Simulation summary

formula & symmetry & system & functional & result & experiment \\
\hline
VAl$_{2}$ intermetallic & #191 & - & r²SCAN & mean density of states in a window of roughly ±0.2 eV centred on E$_{F}$ 0.907 states/eV per atom; avg. Fermi velocity v$_{F}$ 2.425 10⁵ m/s & - \\
Ge2 S1 Se1 & #31 & (010) biaxial strain, ε$_{∥}$ = +1.6%, ε$_{⊥}$ = 0 & PBE0@PBE & calculated band gap 2.34 eV & unstrained Ge2 S1 Se1 (alloy, Pnma): band gap 1.28 eV (optical absorption) \\
zinc tin selenide ZnSnSe$_{2}$ & #74 & - & rev-vdW-DF2 & mean density of states in a window of roughly ±0.2 eV centred on E$_{F}$ 0.267 states/eV per atom & - \\
MgZn6O7 & Imm2 & +2% biaxial strain in the (001) plane & GGA-PBE & m$_{e}$* 0.17 m0 & - \\